Computed values

At the DFT-PBE level, a 2D sheet of S2Sb2SnTe2 (both in-plane lattice constants changed by +0.5%) shows a computed direct band gap of 0.480 eV.
According to PBE0, monoclinic InN4Sc3 [C2/m] has a computed direct band gap of 2.738 eV.
At the TPSS level, tetragonal lanthanum aluminate (LaAlO3) [I4/mcm] (uniaxial strain ε = +1% along [001]) shows a computed direct band gap of 3.568 eV. In experiments on unstrained LaAlO3 (perovskite, R-3c), the band gap is 5.6 eV.
At the HSE06@PBE level, smithsonite (zinc carbonate) [R-3c] (under uniaxial strain of -3.6% in the [0001] direction, other dimensions fixed) shows a computed direct band gap of 6.986 eV.
At the DFT-PBE level, tetragonal HfO8Ti3 [I-42m] (keeping the HfZr3O8 lattice) shows a computed direct band gap of 2.244 eV.
At the SCAN level, vacancy-ordered double perovskite Cs2PtCl6 [Fm-3m] (+1% uniaxial strain along [111]) shows a computed direct band gap of 2.428 eV. Measurements on unstrained Cs2PtCl6 (Fm-3m) find an optical gap of 2.16 eV (powder).
At the DFT (LDA) level, h-magnesium oxide (at a pressure of 12 GPa) shows a computed direct band gap of 3.853 eV. When MgO (Fm-3m) at ambient pressure is measured, the band gap is 7.7 eV (approximate).
According to PBE0@PBE, orthorhombic MoSe8W3 [Pmm2] (under biaxial strain of +1.5% in the (010) plane) has a computed direct band gap of 2.292 eV.
According to DFT-PBE, orthorhombic silica (SiO2) [Ima2] ((100) biaxial strain, ε_∥ = +2.25%, ε_⊥ = 0) has a computed direct band gap of 5.603 eV. Measurements on unstrained SiO2 (P42/mnm) find an optical gap of 8.75 eV (single crystal, 290 K, optical absorption threshold).
At the DFT-HSE06 level, Li3Te4NbO12 [P1] shows a computed direct band gap of 4.274 eV.
At the DFT-HSE06 level, tetragonal Hf2O8TiZr [P-42m] (under biaxial strain of -0.5% in the (001) plane) shows a computed direct band gap of 5.246 eV.
At the GW (G₀W₀@PBE) level, Ge3TiO8 [P2/m] shows a computed direct band gap of 3.202 eV.
At the DFT-HSE06 level, cubic BiHfLiO6Zr [F-43m] (at a pressure of 9 GPa) shows a computed direct band gap of 2.293 eV.
At the HSEsol level, monoclinic Mo4Se7Te [Pm] ((001) biaxial strain, ε_∥ = +4.5%, ε_⊥ = 0) shows a computed direct band gap of 1.300 eV.
According to DFT-PBEsol, rhombohedral AlGaO3 [R32] has a computed direct band gap of 4.164 eV. As measured, AlGaO3 (alloy, R-3c) has a band gap of 6.45 eV (film, XPS energy-loss onset).
At the GW (G₀W₀@PBE) level, zinc blende GeSi shows a computed direct band gap of 2.488 eV.
At the GW (G₀W₀@PBE) level, rhombohedral GeI2LaY [R3m] shows a computed direct band gap of 0.786 eV.
At the revPBE level, trigonal As2Cd2Sr [P-3m1] (under biaxial strain of +2.4% in the (0001) plane) shows a computed direct band gap of 0.269 eV.
According to DFT (LDA), cubic CdO8Sc4Zn [F-43m] (keeping the ZnCdIn4O8 lattice) has a computed direct band gap of 2.688 eV.
According to DFT-PBEsol, a sheet of SnGeSe2 (+4.8% biaxial strain in its plane) has a computed direct band gap of 1.428 eV.
At the GW (G₀W₀@PBE) level, cubic carbon (C) [Fd-3m] (under biaxial strain of +3.6% in the (001) plane) shows a computed direct band gap of 6.411 eV. As measured, unstrained C (diamond, Fd-3m) has a smallest direct gap of 7.3 eV (Γ25'v to Γ15c).
According to rSCAN, rock salt indium nitride [Fm-3m] has a computed direct band gap of 1.322 eV. Measurements on InN (P63mc) find a band gap of 0.7 eV (300 K, direct).
According to DFT (LDA), orthorhombic Ga7InN8 [Cmm2] has a computed direct band gap of 0.956 eV.
According to HSEsol, Sn4S3Se5 [Cm] (+2% biaxial strain in the (100) plane) has a computed direct band gap of 1.122 eV.